DFT results

Crystal  Symmetry  System  expt.  Theory  Remark  Result
alpha-cristobalite SiO2  P41212  Zn substituting for Si, 1 in 8  -  PBEsol+D3(BJ)  -  net spin moment of the cell 2 μB; largest spin moment on one atom 0.309 μB
Rb2HgGeSe4  I-4  -  -  mBEEF  doubtful: it includes the strain energy of another functional's geometry  energy of formation -0.8 eV/atom
BaPtGa  P4/nmm  (100) surface, 9.3 Å film  -  r²SCAN  -  work function 2.8 eV
V₄Mo₃(0001)  R3̄m, No. 166  t_film = 12.4 Å  -  r²SCAN  -  density of states within about 0.2 eV of the Fermi level 0.928 states/eV per atom
Mg₂AgGaSe₄  I4̄2m, No. 121  -  -  mBEEF  doubtful  hole mass (harmonic mean over directions) 0.833 m_e
KNaMnH₆  F4̄3m, No. 216  -  -  PBEsol  -  energy of formation -0.1 eV/atom
Rb2SrSnTe4  I-42m  (100) surface, 13.0 Å film  -  HSE06  -  electron affinity 3.7 eV
SnGe3  I-42d  neutral H interstitial, 32-atom cell  -  r²SCAN  -  largest shift of a host atom 0.509 Å
NbRu2RhAl2  P4mm  (110) surface, 8.6 Å film  -  GAM  doubtful: it includes the strain energy of another functional's geometry  surface energy 2.5 J/m2
MgCdTe2  Pmn21  neutral Mg vacancy, 32-atom cell  -  PBEsol  doubtful  net spin moment of the cell 0.270 μB; largest spin moment on one atom 0.039 μB
La₈As₃PS₄  R3̄m, No. 166  Se at the S position (site 2 of 2), substituted fraction x = 1/8  -  PBEsol  -  density of states within about 0.4 eV of the Fermi level 0.390 states/eV per atom
vysotskite (palladium monosulfide)  -  -  optical gap 1.6 eV (at an unstated temperature)  HSEsol  -  computed band gap 0.8 eV
Hf₆FeSn₂  P6̄2m, No. 189  -  -  r2SCAN+rVV10  -  energy of formation -0.3 eV/atom
LaGaAl₃(100)  I4mm, No. 107  t_film = 8.5 Å  -  WC  -  work function 3.8 eV
Mg₂C₃ (dimagnesium tricarbide)  C2/m, No. 12  Ag at the Mg position, substituted fraction x = 1/24  -  PBEsol  -  computed widest gap near the Fermi level 1.237 eV; computed gap between filled and empty levels 0.000 eV
Cd₂Ge₂PAs₃  C2, No. 5  -  -  vdW-DF-C09  -  volume 25 Å³/atom